Computed values

α-CsPbI$_{3}$ by PBEsol+D3 -> volume 47.6 Å3/atom [experiment: CsPbI3 (Pnma): volume = 44.51 Å³/atom (295 K, diffraction)]
Cu$_{4}$MnTe$_{4}$ (I-42m, no. 121) by SevenNet-0 (machine-learned potential) -> volume 23.9 Å3/atom
CrB$_{3}$ (R-3m, no. 166) by TM -> volume 7.3 Å3/atom
Zn$_{4}$SSePo$_{2}$ (I-42m, no. 121), under uniaxial strain of +1% in the [110] direction by HSE06 -> volume 26.5 Å3/atom